| formula | symmetry | case | functional | remark | result | experiment |
|---|---|---|---|---|---|---|
| alpha-cristobalite SiO2 | P41212 | - | PET-OMat-S (machine-learned potential) | - | cell volume per atom 15 Å3/atom | volume 14.11 Å³/atom (10 K, diffraction) |
| ordered Si0.375Ge0.625 | Pmm2 | +0.75% biaxial strain in the (100) plane | DFT-r2SCAN | without LO-TO splitting | highest optical phonon frequency at Γ 459 1/cm | - |
| SnGa2NiO6 | P-6m2 | - | optB88-vdW | - | formation enthalpy -1.4 eV atom⁻¹ | - |
| VLiO2 | R-3m | -3% uniaxial strain along [0001] | DFT-PBE | - | cell volume per atom 8 Å3/atom | - |
| aluminum thiophosphate (AlPS4) | P-42c | - | PBE+D3(BJ) | - | wavenumber of the lowest-lying optical phonon at the Brillouin zone centre (negative if imaginary) 69.37 1/cm; average high-frequency dielectric constant 4.649; isotropically averaged refractive index n(λ → ∞) 2.156; optical birefringence (extraordinary minus ordinary) -0.023 | - |
| Sn2Cr3Mo3 | R32 | - | DFT-PBEsol | - | mass density 9.554 g/cc; mean nearest-neighbour distance 2.514 Å; cell length a 6.971 Å; lattice parameter c 8.442 Å; average of the 12 shortest interatomic distances from the Sn site 2.749 Å | - |
| InSb3SeTe5 | Cm | - | PBE+D3 | - | computed bandgap 0.0 eV | - |
| CoIrAl2 | P4/mmm | - | PET-OMat-S (machine-learned potential) | - | formation enthalpy -0.8 eV atom⁻¹ | - |